formula; symmetry; case; functional; real part of the complex refractive index at 589 nm with excitonic effects; experimental value
GaAl6BN8; P-4m2; +2% biaxial strain in the (001) plane; HSE06+BSE; 2.259; -
AlS; P63/mmc; at 6 GPa; HSE06+BSE; 2.973; -
4H-ZnS; P63mc; at 2.5 GPa; G0W0+BSE; 2.476; ZnS (cubic, F-43m) at ambient pressure: refractive index = 2.35 (at 633 nm, bulk)
HfSnO4; C2/c; -0.75% biaxial strain in the (100) plane; HSE06+BSE; 2.193; -
BN; F-43m; -; HSE06+BSE; 2.249; refractive index = 2.117 (zincblende, nominally at 540-590 nm)
NaGaO2; I-42d; -3% biaxial strain in the (100) plane; HSE06+BSE; 1.861; -
CaZrGeO5; C2/c; -1.6% biaxial strain in the (001) plane; HSE06+BSE; 2.008; -
Ca2ThS4; Cmmm; -3% uniaxial strain along [001]; HSE06+BSE; 2.446; -
Sr5MgS6; C2/m; -2.4% uniaxial strain along [010]; HSE06+BSE; 2.379; -
KAlS2; C2; -; HSE06+BSE; 2.006; -
SrSnO3; Cmcm; +1.6% uniaxial strain along [100], other dimensions held; HSE06+BSE; 2.074; -
Ca3In2O6; I4/mmm; at 6 GPa; G0W0+BSE; 2.057; -
MgInGaHfO6; R3; -; HSE06+BSE; 2.110; -
SnHfSi2O8; Cmm2; -; HSE06+BSE; 1.963; -
BeZn3Se4; Pm; -; HSE06+BSE; 2.790; -
Li3BrCl2; Imm2; -; G0W0+BSE; 1.724; -
chalcopyrite BeSiN2; I-42d; -1.5% biaxial strain in the (100) plane; HSE06+BSE; 2.171; -
ZnAl2O4 spinel; Fd-3m; -0.5% biaxial strain in the (001) plane; HSE06+BSE; 1.832; unstrained ZnAl2O4 (gahnite, Fd-3m): refractive index = 1.8 (at 589 nm)
ScGa2N3; Immm; -; HSE06+BSE; 2.913; -
MgZn5O6; P-3m1; -; HSE06+BSE; 2.099; -
Sc2AlN3; P-3m1; +2.4% biaxial strain in the (0001) plane; HSE06+BSE; 3.152; -
ZrGeO4; I41/amd; -; HSE06+BSE; 2.102; -
Ba3SSe2; P-3m1; -; G0W0+BSE; 2.294; -
L-Mg2NF; -; at 5 GPa; HSE06+BSE; 1.974; -
CN; Pnnm; +1% uniaxial strain along [010], other dimensions held; HSE06+BSE; 2.284; CN (Pbca): refractive index = 1.462 (film, at 670 nm, 100 K, two-laser interferometry)
La4Y2O9; P-3m1; -; HSE06+BSE; 2.158; -
SrBrCl; F-43m; -; HSE06+BSE; 1.927; -
MgO; -; +1.2% biaxial strain in the (110) plane; HSE06+BSE; 1.858; unstrained MgO (Fm-3m): refractive index = 1.74 (at 589 nm)
BaSrGa4O8; P-31m; -; G0W0+BSE; 1.875; -
ordered Ga0.5Al0.5N; R3m; -0.5% uniaxial strain along [11-20]; HSE06+BSE; 2.375; -
Cs3Cl2I; P-3m1; -; HSE06+BSE; 1.802; -
BeMg3S4; I-42m; -; G0W0+BSE; 2.151; -